First-principles data

crystal & space group & system & method & remark & result & expt. \\
\hline
La2Au & Pnma & - & DFT-PBE & - & magnetic moment 0.00 μB per atom & - \\
CsLaRh₄As₄ & P4mm, No. 99 & - & r2SCAN+rVV10 & - & formation energy -0.72 eV per atom & - \\
ScAlGe (scandium aluminum germanide) & Cmcm, #63 & (130)-oriented surface & DFT (r2SCAN) & - & work function 4.15 eV & - \\
La$_2$HfSe$_5$ (lanthanum hafnium selenide) & Pbam, #55 & - & DFT (r2SCAN) & - & calculated band gap 0.26 eV & - \\
Pt2HgIn & P4/mmm & - & DFT-PBE & - & volume 18.1 Å³ per atom & - \\
TlNi$_2$S$_2$ (thallium nickel sulfide) & I4/mmm, #139 & - & DFT (r2SCAN) & - & volume 18.3 Å³ per atom & volume 18.36 Å³/atom (diffraction) \\
Be-doped GaAs (10^19 cm⁻³) grown at 850 °C with an anion share of 0.5 & - & - & VASP (PBEsol with hybrid band edges) & - & log10 of the holes per cm³ 19.00; acceptor level 0.0202 eV; supersaturation -0.491 eV & - \\
(GeH$_3$)$_2$NH molecule on a germanium surface dimer of a (100)-oriented silicon substrate & - & - & CCSD(T) embedded in MP2 & - & binding energy of the intact molecule 1.32 eV; barrier to moving the hydrogen 0.937 eV; binding energy of the split molecule 2.05 eV; energy released on splitting 0.727 eV & - \\
c-BN & - & - & a fit to the RPA's screening (on r2SCAN's bands) & - & inverse range of the screening 1.66 Å⁻¹ & - \\
aluminum-doped 4H-SiC with a doping concentration of 10^20 cm⁻³, annealed at 1200 °C after growth at 2200 °C, an anion share of 1 and a hydrogen pressure of 10^−1 bar & - & - & HSE06 defect energies in mass action & hydrogen from H2 or its compound with the anion, whichever gives it the lower chemical potential; in holes, at the solubility limit & log10 of the doping limit per cm³ 19.38 & - \\
ThPd$_2$Ge$_2$ (thorium palladium germanide) & I4/mmm, #139 & - & DFT (r2SCAN) & - & formation energy -0.84 eV per atom & - \\
F|Si3|H with 6×10¹² electrons per cm² & - & - & VASP (PBE, rigid bands) & - & Stark shift of the gap 29 meV; capacitance-equivalent thickness 1.92 nm & - \\